According to DFT-r2SCAN, GaAl2P2As (space group I-4m2) (remark: doubtful) has a conduction-band effective mass of 0.34 m_e.

At the PET-OMat-S (machine-learned potential) level, CaSnP2 (space group I-42d) (remark: without LO-TO splitting) shows an ω_max(Γ) of 337 cm^-1.

At the TM level, L12 NbIr3 (at a pressure of 2 GPa) shows an average DOS within approximately ±0.2 eV of the Fermi level of 0.362 states/eV per atom and a ⟨vF⟩ of 6.247 10⁵ m/s.

According to MACE-MPA-0 (machine-learned potential), ω-Fe (space group P6/mmm) has a V/N of 11.8 A^3/atom. In the lab, Fe (Im-3m) shows a volume of 11.64 Å³/atom (10 K, diffraction).

According to DFT-r2SCAN, CsCaP (space group P4/nmm) (at a pressure of 2 GPa) has a length of lattice vector a of 4.972 Å, a lattice parameter c of 7.888 Å, a density of 3.474 g cm⁻³, a mean nearest-neighbour distance of 3.075 Å, a shortest P–X distance (X in the first shell) of 2.856 Å and a first-shell P bond distance (max.) of 2.856 Å.

According to DFT-HSE06, NbMoGe2 (space group Imm2) has a V/N of 16.7 A^3/atom.

At the DFT-HSE06 level, HfPdZn2 (space group P4/mmm) shows a ΔHf of -0.35 eV/atom.

At the DFT-PBEsol level, PdFe8 (space group I4/mmm) shows a ΔHf of 0.05 eV/atom.

At the GW (G0W0@PBE) level, beta-cristobalite SiO2 (space group I-42d) (ε_biax = +4.5% in the (110) plane) shows a calculated band gap of 8.50 eV. In the lab, unstrained SiO2 (quartz, P3121) shows a band gap of 9.0 eV (approximate).

According to DFT-HSE06, GaAlAs2 (space group R3m) (keeping the GaAlP2 lattice) has a calculated band gap of 0.60 eV.

At the PET-OMat-S (machine-learned potential) level, PtCu5 (space group P-62m) shows a V/N of 12.6 A^3/atom.

According to DFT-r2SCAN, CdZn2HgSeTe3 (space group Cm) (+2% biaxial strain in (001), no Poisson relaxation) has an elastic strain energy of 7.226 meV atom⁻¹ and a direction-averaged in-plane stress σip (positive for tension) of 1.832 GPa.

At the DFT-r2SCAN level, Cd3Zn3SeOTe4 (space group Cm) shows a density of 5.757 g cm⁻³, a mean nearest-neighbour distance of 2.468 Å, a length of lattice vector a of 22.50 Å, a b lattice parameter of 4.244 Å, a lattice parameter c of 6.879 Å and a ∠(a, c) of the conventional cell of 90.73 degrees.

At the DFT (LDA) level, In2Ga2S3Se (space group Cm) (+3% biaxial strain in the (100) plane, other dimensions held) shows a calculated lowest direct band-gap energy E_dir of 0.311 eV.

At the DFT-PBEsol level, Cs2AgI (space group R3m) shows a total (electronic + ionic) dielectric constant of 6.4.

According to r²SCAN+rVV10, Pt2Mo-type MoNi2 (ε_biax = -3% in the (001) plane) has an average DOS within approximately ±0.2 eV of the Fermi level of 0.619 states/eV per atom, a ⟨vF⟩ of 4.102 10⁵ m/s, an elastic strain energy of 32.37 meV atom⁻¹ and a direction-averaged in-plane stress σip (positive for tension) of -14.72 GPa.

At the r²SCAN+rVV10+SOC level, AcZn2VN4 (space group I-42m) (+2% strain applied along the [001] axis) shows a calculated band gap of 1.41 eV.

According to DFT (LDA), AuInSn (space group F-43m) has a V/N of 23.2 A^3/atom.

According to MACE-MPA-0 (machine-learned potential), LaAu2Zn2 (space group I4/mmm) has a bulk modulus of 77 GPa.

At the DFT-r2SCAN level, CaLa2SnO6 (space group R3) (on the lattice of PbLa2SnO6) (remark: without LO-TO splitting) shows an ω_max(Γ) of 542 cm^-1.

According to HISS+SOC, PbLaAgSeTe2 (space group Cmcm) (remark: doubtful) has a conduction-band effective mass of 0.32 m_e.

According to DFT (LDA), PbO2 (space group Pnnm) has a ΔHf of -1.16 eV/atom. In the lab, PbO2 (P42/mnm) shows a formation enthalpy of -66.1 kcal/mol (298 K).

At the PBEsol+D3(BJ) level, RbMgInBr6 (space group P312) shows a calculated lowest direct band-gap energy E_dir of 2.865 eV.

According to SOGGA, WCu2Ni (space group P4/mmm) has an average DOS within approximately ±0.2 eV of the Fermi level of 1.402 states/eV per atom and a ⟨vF⟩ of 2.373 10⁵ m/s.

According to evGW0@r²SCAN, GaAl2Sb3 (space group P3m1) (at 2 GPa) has a calculated band gap of 1.53 eV.

At the HISS level, NaInZrF6 (space group P312) (remark: doubtful) shows a conduction-band effective mass of 0.99 m_e.

At the DFT-HSE06 level, BaMgO2 (space group P4/nmm) shows a ΔHf of -2.69 eV/atom.

At the DFT-PBEsol level, CuAg8 (space group I4/mmm) (remark: doubtful) shows an average DOS within approximately ±0.2 eV of the Fermi level of 0.250 states/eV per atom.

According to PBEsol+SOC, RhNi3 (space group I4/mmm) (keeping the CoNi3 lattice) has a calculated band gap of 0.00 eV.

At the DFT-PBEsol level, CaLaAgCu (space group F-43m) shows a bulk modulus of 54 GPa.

According to DFT-PBEsol, NaKS (space group F-43m) has a Poisson's ratio from the Hill-averaged bulk and shear moduli of 0.339, a polycrystalline longitudinal sound velocity of 4.350 km s⁻¹, a vt (polycrystal) of 2.145 km s⁻¹ and a Debye characteristic temperature from elastic data of 235.3 K.

At the SevenNet-l3i5 (machine-learned potential) level, Ca4Ag3AuAs4 (space group Imm2) (keeping the Ca4Ag3AuP4 lattice) (remark: without LO-TO splitting) shows an ω_max(Γ) of 231 cm^-1.